First-principles data

With LAK, we obtain for a CaRb2Se4Sn2(100) slab [C2/m] (7.7 Å film) an E_vac − E_CBM of 2.86 eV. With r²SCAN, we obtain for gold replacing magnesium (Au_{Mg}) (site 2 of 2) in Mg4NiZn [Fmmm] (1 in 16) a density of states within about 0.4 eV of the Fermi energy of 0.393 states/eV per atom. Calculations on an AgZr4(001) slab [I4/mmm] (10.6 Å film) with HSE yield a workfunction of 3.97 eV. With r²SCAN+SOC, we obtain for tungsten replacing tantalum (W_{Ta}) in O6SrTa3 [R3m] (1 in 15) a ΔE_sub of 2.24 eV. With GGA-PBEsol, we obtain for titanium replacing vanadium (Ti_{V}) (next to 8 V) in CoV7 [Im-3m] (1 in 28) a ΔE_sub of 0.48 eV. With r²SCAN, we obtain for a GaScY(100) slab [Pnma] (7.6 Å film) an average distance from each atom to its closest neighbor of 2.810 Å, a distance between the top and bottom atomic planes of the slab of 6.401 Å and a shortest interatomic distance of 2.653 Å. Calculations on AgIn3As2Se2 [P-4m2] with HSE yield a calculated largest energy gap near the Fermi level of 0.487 eV and a calculated HOMO-LUMO gap of 0.487 eV. With TM, we obtain for Fe3S4 [C2/m] a density of states within about 0.4 eV of the Fermi energy of 0.565 states/eV per atom, a spin polarisation near the Fermi level of -14.15 % and a highest spin moment of any atom of 1.355 μB. In the lab, Fe3S4 (Fd-3m) shows an ordered moment of 3 μB (for Fe, 10 K, neutron powder diffraction).